Calculated properties

GGA-PBEsol run on zinc-blende GaN [F-43m] finished: volume per atom = 11 Å³/atom [measured: GaN (P63mc): volume = 11.52 Å³/atom (diffraction)]
rigid-ion Morse (force field) run on SnSiGeO6 [P1] finished: volume per atom = 16 Å³/atom
PBE+D3(BJ) run on SnO [Pmn21] finished: volume per atom = 19 Å³/atom [measured: SnO (P4/nmm): volume = 18.13 Å³/atom (296 K, diffraction)]
Stillinger-Weber (force field) run on ordered Hg0.5Cd0.5Te [Fdd2] finished: volume per atom = 34 Å³/atom
PBE+D3(BJ) run on MoSSe [P-3m1] finished: volume per atom = 18 Å³/atom
DFT-LDA run on ordered Al0.5In1.5O3 [R3] finished: volume per atom = 11 Å³/atom
EAM (force field) run on Mg3Cu5 [Amm2] finished: volume per atom = 16 Å³/atom
GGA-PBEsol run on ZrO2 [Pca21] finished: volume per atom = 11 Å³/atom [measured: volume = 11.28 Å³/atom (diffraction)]
PET-OMAD-S (machine-learned potential) run on Au3CuSn4 [C2/m] finished: volume per atom = 21 Å³/atom
MACE-MPA-0 (machine-learned potential) run on alpha-cristobalite-like CO2 finished: volume per atom = 8 Å³/atom [measured: CO2 (Pa-3): volume = 14.82 Å³/atom (150 K, diffraction)]
GGA-PBE run on Al5PAs3Sb [R3m] finished: volume per atom = 24 Å³/atom
AM05 run on LaB2O4Cl [P-1] finished: volume per atom = 13 Å³/atom [measured: volume = 13.53 Å³/atom (diffraction)]